Compound; Symmetry; System; Theory; Remark; Result; measured
Si6Ge5Sn; P3m1, #156; Al incorporated on the Si sublattice (site 3 of 6), dopant: Al, 5.56%; DFT (PBEsol); -; "lattice parameter a 3.972 angstrom; lattice constant c 19.67 angstrom; avg. dopant–NN distance (4 neighbors) 2.457 angstrom; change in average atomic volume 0.634 %"; -
CuZr2Sb3; P-4m2, #115; -; DFT (PBEsol); -; "lattice parameter a 3.877 angstrom; lattice constant c 8.555 angstrom"; a = 3.94, c = 8.697 Å (diffraction)
tetragonal WSi2; -; vanadium incorporated on the W sublattice, +2% biaxial strain in the (001) plane, 1/9 doping; DFT (PBEsol); -; "lattice parameter a 3.266 angstrom; lattice constant c 7.756 angstrom; avg. dopant–NN distance (10 neighbors) 2.606 angstrom; change in average atomic volume -0.159 %"; -
Hf4S2Se3Te3; P3m1, #156; Sb incorporated on the Se sublattice (site 1 of 3), 1 out of 9; PBE+D3(BJ); -; "lattice parameter a 3.743 angstrom; lattice constant c 24.82 angstrom; avg. dopant–NN distance (3 neighbors) 2.835 angstrom; change in average atomic volume -0.322 %"; -
BaReO3; R-3m; Fe substituting for Re, under +1.5% of biaxial strain in the (111) plane (on the ordered crystal's own axes), 25% Fe; DFT (PBE); doubtful; "lattice parameter a 5.809 angstrom; lattice constant c 6.877 angstrom; avg. dopant–NN distance (6 neighbors) 2.085 angstrom; change in average atomic volume -0.717 %"; -
In2Ga4As5Sb; Cm, #8; Mg incorporated on the In sublattice (next to 4 As), dopant: Mg, 25%; DFT (PBEsol); -; "lattice parameter a 15.42 angstrom; b-axis lattice constant 4.051 angstrom; lattice constant c 10.03 angstrom; avg. dopant–NN distance (4 neighbors) 2.571 angstrom; change in average atomic volume -1.206 %"; -
thortveitite-type Cd2As2O7; -; -; DFT (PBEsol); -; "lattice parameter a 6.983 angstrom; b-axis lattice constant 9.097 angstrom; lattice constant c 4.906 angstrom; volumetric mass density 5.293 g cm⁻³; average nearest-neighbor distance ⟨dNN⟩ 1.800 angstrom; conventional unit-cell parameter β 101.6 degrees"; a = 6.945, b = 9.037, c = 4.853 Å (X-ray diffraction, on the paper's own axes)
Rh2As; Fm-3m; P substituting for As, 1 in 8; DFT (r2SCAN); -; "lattice parameter a 5.673 angstrom; avg. dopant–NN distance (8 neighbors) 2.405 angstrom; change in average atomic volume -1.177 %"; -
wurtzite ZnS; -; -; DFT (PBE); -; "lattice parameter a 3.845 angstrom; lattice constant c 6.306 angstrom; volumetric mass density 4.008 g cm⁻³; average nearest-neighbor distance ⟨dNN⟩ 2.357 angstrom; minimum distance between any two atoms 2.357 angstrom"; a = 3.822, c = 6.26 Å (wurtzite, 300 K), density 4.084 g/cm³ (wurtzite 2H, X-ray density)
ThCu2Si2; I4/mmm, #139; -; DFT (r2SCAN); -; "lattice parameter a 4.119 angstrom; lattice constant c 9.741 angstrom"; a = 4.104, c = 9.864 Å (ThCr2Si2 type, X-ray diffraction)
MoRu; P-6m2, #187; ε_biaxial = +1.2%, strain plane (0001); DFT (PBEsol); -; "lattice parameter a 2.772 angstrom; lattice constant c 4.367 angstrom"; -
TiTaMo2Si8; C222, #21; Ga incorporated on the Si sublattice (next to 3 Mo, 5 Si, 1 Ta and 1 Ti), dopant: Ga, 6.25%; DFT (r2SCAN); -; "lattice parameter a 8.329 angstrom; b-axis lattice constant 8.565 angstrom; lattice constant c 4.691 angstrom; avg. dopant–NN distance (10 neighbors) 2.682 angstrom; change in average atomic volume 0.584 %"; -
ZrTiO4; P2/c, #13; -; DFT (PBEsol); -; "lattice parameter a 5.477 angstrom; b-axis lattice constant 5.494 angstrom; lattice constant c 5.760 angstrom; volumetric mass density 4.400 g cm⁻³; average nearest-neighbor distance ⟨dNN⟩ 1.947 angstrom; conventional unit-cell parameter β 117.8 degrees"; ZrTiO4 (orthorhombic, Pbcn): density 5.15 g/cm³ (theoretical density from unit cell)
TiWAl6; P4/mmm, #123; vanadium incorporated on the W sublattice, 1 out of 4; DFT (r2SCAN); -; "lattice parameter a 3.792 angstrom; lattice constant c 8.406 angstrom; avg. dopant–NN distance (12 neighbors) 2.762 angstrom; change in average atomic volume -0.185 %"; -
YSc2In2N5; R3m, #160; -; DFT (PBE); -; "lattice parameter a 3.329 angstrom; lattice constant c 39.90 angstrom"; -
ThFe3; R-3m; -; DFT (PBEsol); -; "lattice parameter a 5.041 angstrom; lattice constant c 24.62 angstrom; volumetric mass density 11.02 g cm⁻³; average nearest-neighbor distance ⟨dNN⟩ 2.582 angstrom; mean nearest-neighbour (NN) distance of thorium for a coordination number of 16 3.065 angstrom"; a = 5.22 Å (PuNi3 type)